DFT-r2SCAN gives Y2HfN3 in Fddd a formation energy of -1.98 eV/atom.

DFT-PBEsol gives Cr2B in I4/mcm a formation energy of -0.42 eV/atom.

DFT-r2SCAN gives TaWMo in I4mm a formation energy of -0.16 eV/atom.

DFT-HSE06 predicts that Hg8Cd7PdO16 in P-1 has a formation energy of -0.63 eV/atom.

DFT-r2SCAN gives full-Heusler HfNi2Sn a formation energy of -0.47 eV/atom.

DFT-PBEsol gives tetragonal Ag7Bi8CsF32 in I4/mmm a formation energy of -1.97 eV/atom.

DFT-HSE06 predicts that Mg3HgO2F4 in C2/m has a formation energy of -2.83 eV/atom.

DFT-r2SCAN predicts that tetragonal LaO3 in P-4m2 has a formation energy of -2.24 eV/atom.

DFT-HSE06 gives La2Zn2SbAsO2 in P2/m a formation energy of -1.88 eV/atom.

r2SCAN+rVV10 gives trigonal AgLiTe4Y2 in P3m1 a formation energy of -1.28 eV/atom.

DFT-r2SCAN gives monoclinic Na6O8Se in P21/m (spin-restricted) a formation energy of -1.28 eV/atom.

r2SCAN+rVV10 predicts that Ge15P8Te3Se in Pm-3n has a formation energy of -0.02 eV/atom.

HSEsol predicts that wadeite-type potassium tetrasilicate has a formation energy of -2.83 eV/atom. Experiment gives K2Si4O9 (P-1) a formation enthalpy of -4310 kJ/mol, or -2.98 eV/atom (298 K, thermochemical tables).

r2SCAN+rVV10 gives monoclinic Ag2Pt in C2/m a formation energy of 0.00 eV/atom.

r2SCAN+rVV10 gives monoclinic palladium disulfide (PdS2) in C2/c a formation energy of -0.32 eV/atom. Experiment gives PdS2 (Pbca) a formation enthalpy of -18.7 kcal/mol (298 K).

r2SCAN+U predicts that orthorhombic Mo3O12V2 in Pbcn has a formation energy of -2.12 eV/atom.

DFT-r2SCAN predicts that kesterite BeCu2S4Sn has a formation energy of -0.63 eV/atom.

DFT-r2SCAN predicts that L12 NiPt3 in Pm-3m has a formation energy of -0.09 eV/atom.

r2SCAN+rVV10 gives cubic AlF6GaRb2 in Fm-3m a formation energy of -3.15 eV/atom.

DFT-r2SCAN predicts that rhombohedral CoPdPt in R3m has a formation energy of -0.04 eV/atom.

DFT-r2SCAN gives orthorhombic Mo15SbW16 in Immm a formation energy of 0.04 eV/atom.

DFT-r2SCAN gives cubic barium stannate a formation energy of -2.46 eV/atom.

DFT-r2SCAN gives tetragonal BaLi2RuSi in P4/nmm a formation energy of -0.33 eV/atom.

DFT-r2SCAN gives orthorhombic N14Re7Zr2 in Ama2 a formation energy of -0.50 eV/atom.